{"formula": "wurtzite GaN", "case": "O-on-N substitution (O_{N}), 1 in 18", "xc": "DFT-PBEsol", "a-axis length [Å]": 3.192, "lattice parameter c [Å]": 5.211, "average distance from the dopant site to its 4 nearest neighbors [Å]": 2.024, "relative change in volume per atom [%]": 1.221}
{"formula": "Ga3Al2N2P3", "sg": "Cm", "xc": "DFT-PBE", "a-axis length [Å]": 6.298, "unit cell dimension b [Å]": 3.636, "lattice parameter c [Å]": 15.00}
{"formula": "epsilon-InSe", "sg": "P-6m2", "measured": "a = 4.005, c = 16.64 Å (X-ray diffraction); InSe (rhombohedral, R3m): density 5.59 g/cm³", "xc": "PBE+D3(BJ)", "a-axis length [Å]": 4.037, "lattice parameter c [Å]": 16.55, "ρ_calc [g/cm³]": 5.511, "average nearest-neighbor distance [Å]": 2.661, "average interlayer spacing [Å]": 8.275}
{"formula": "ordered Sn0.5Si0.5O2", "sg": "P-421m, no. 113", "xc": "DFT (LDA)", "a-axis length [Å]": 4.436, "lattice parameter c [Å]": 5.913}
{"formula": "ordered AlTa0.5Nb0.5O4", "sg": "P1, no. 1", "case": "N-on-O substitution (N_{O}) (site 4 of 8), 1 in 24", "xc": "DFT-PBE", "a-axis length [Å]": 3.805, "unit cell dimension b [Å]": 6.435, "lattice parameter c [Å]": 6.533, "average distance from the dopant site to its 2 nearest neighbors [Å]": 1.906, "relative change in volume per atom [%]": 0.597}
{"formula": "Li", "case": "(110) film, about 7 Å thick", "xc": "DFT-PBE", "a-axis length [Å]": 3.438, "unit cell dimension b [Å]": 4.861, "average nearest-neighbor distance [Å]": 2.890, "geometric thickness (center to center of the outermost atoms) [Å]": 4.648}
{"formula": "HfSnS3Se", "sg": "P3m1, no. 156", "case": "As-on-S substitution (As_{S}) (site 2 of 3), 1 in 12", "xc": "r2SCAN+D3(BJ)", "a-axis length [Å]": 3.679, "lattice parameter c [Å]": 11.84, "average distance from the dopant site to its 3 nearest neighbors [Å]": 2.640, "relative change in volume per atom [%]": -0.604}
{"formula": "ordered In0.5Ga0.5AlO3", "sg": "Cm, no. 8", "xc": "DFT-PBEsol", "a-axis length [Å]": 12.44, "unit cell dimension b [Å]": 3.083, "lattice parameter c [Å]": 5.838}